r2SCAN+rVV10 gives the lanthanum cobalt germanide LaCoGe$_{3}$ (I4mm) a volume per atom of 18 A^3/atom. Measurements on it find a volume of 18.67 Å³/atom (diffraction).
DFT (PBE) gives titanium tin carbide MAX phase a length of lattice vector a of 3.174 Å and a lattice parameter c of 13.806 Å. As measured, it has a = 3.163, c = 13.675 Å.
r2SCAN+rVV10 gives α-KNO3 (Pnma) a static relative permittivity of 4. In experiments on KNO3 (Pnma), the static permittivity is 5 (298 K, at 60 MHz).
r2SCAN0 predicts that orthorhombic osmium diboride (Pmmn) has a modulus of elasticity in shear (isotropic) of 189 GPa, an E$_{iso}$ of 480 GPa, an isotropic Poisson's ratio of 0.269, an elastic stiffness constant C$_{11}$ of 640 GPa, an elastic stiffness constant C$_{12}$ of 180 GPa and an elastic stiffness constant C$_{13}$ of 129 GPa. Experiment gives it a Young's modulus of 410 GPa.
r2SCAN+rVV10, corrected for spin-orbit coupling predicts that beta-CdTeO3 (Pnma) has an E$_{f}$ of -1.3 eV atom⁻¹. Experimentally, CdTeO3 (phase not stated) has a formation enthalpy of -645.6 kJ/mol (crystalline).
r2SCAN+D4 predicts that the Lu-In compound Lu$_{5}$In$_{3}$ (P6$_{3}$/mcm) has a length of lattice vector a of 8.802 Å and a lattice parameter c of 6.352 Å.
r2SCAN-L gives Mo$_{2}$C (dimolybdenum carbide) (Pbcn) a length of lattice vector a of 4.740 Å, a lattice constant b of 6.071 Å and a lattice parameter c of 5.222 Å. When it is measured, a = 4.737, b = 6.032, c = 5.202 Å (powder XRD, on the paper's own axes).
revPBE gives rocksalt europium(II) sulfide a volume per atom of 26 A^3/atom. In experiments on it, the volume is 26.58 Å³/atom (diffraction).
DFT (PBE) predicts that tetragonal Heusler Rh$_{2}$FeSn has a net magnetic moment μ of 1.0 Bohr magnetons per atom. As measured, it has a saturation moment per atom of 0.925 μB (tetragonally distorted Heusler, 4.2 K).
rVV10 gives Rb$_{2}$CuCl$_{4}$ (rubidium tetrachlorocuprate) (Cmce) a calculated minimum direct band gap of 0.70 eV.
HSEsol gives CuSiO$_{3}$·H$_{2}$O dioptase an E$_{f}$ of -1.7 eV atom⁻¹. In the lab, it shows a formation enthalpy of -324.8 kcal/mol for CuSiO3(H2O) (dioptase).
revPBE+D3 predicts that the potassium silicide K$_{4}$Si$_{23}$ (Pm-3n) has a volume per atom of 20 A^3/atom. Experiment gives it a volume of 20.24 Å³/atom (diffraction).
revPBE gives Cs2CO3 (P21/c) a calculated bandgap energy of 3.0 eV.
SCAN gives Nb2CAs MAX phase (P63/mmc) (remark: without LO-TO splitting) a top zone-centre optical mode of 605 cm^-1.
AM05 gives orthorhombic bismuth(III) sulfide a calculated bandgap energy of 1.4 eV. Experimentally, Bi2S3 (Pnma) has a band gap of 1.3 eV (orthorhombic).
BLYP gives the barium tantalum oxide Ba$_{5}$Ta$_{4}$O$_{15}$ (P-3m1) a static relative permittivity of 85. Experiment gives it a static permittivity of 28 (ceramic, at 5.55 GHz).
rev-vdW-DF2 predicts that CdFe$_{2}$O$_{4}$ spinel ferrite has a volume per atom of 12 A^3/atom.
CAM-B3LYP gives CaTaO2N (Pmc21) (on the r2SCAN structure) a calculated bandgap energy of 5.5 eV. When CaTaO2N (alloy, Pnma) is measured, the band gap is 2.6 eV.
optB86b-vdW gives cubic Laves phase HfZn$_{2}$ a spin magnetic moment μ$_{S}$ on the hafnium atom of 0.36 μ_B.
r2SCAN with independent particles and r2SCAN's gap gives perovskite potassium trifluorozincate (Pm-3m) (at the r²SCAN equilibrium geometry) an ion-clamped dielectric constant of 2.30. Experiment gives it an electronic permittivity of 2.34 (cubic perovskite).
r2SCAN0 gives chalcopyrite silver aluminium selenide a calculated bandgap energy of 3.4 eV. In experiments on it, the band gap is 2.5 eV.
rev-vdW-DF2 gives hexagonal rhenium diboride (P6$_{3}$/mmc) an elastic stiffness constant C$_{33}$ of 1020 GPa, an elastic stiffness constant C$_{44}$ of 261 GPa and an elastic stiffness constant C$_{66}$ of 242 GPa. When it is measured, the C33 is 1023 GPa (hexagonal ReB2 type, 295 K, resonant ultrasound spectroscopy), the C44 is 269 GPa (hexagonal ReB2 type, 295 K, resonant ultrasound spectroscopy) and the C66 is 241 GPa (hexagonal ReB2 type, 295 K, resonant ultrasound spectroscopy).
MS2 predicts that AuTeI (P2$_{1}$/c) has a calculated minimum direct band gap of 1.23 eV. Measurements on it find an optical gap of 0.9 eV (approximate value, spectral reflectance).
HSEsol predicts that C (carbon) (Fd-3m) has a static relative permittivity of 6. In the lab, it shows a static permittivity of 5.5 (diamond, undoped).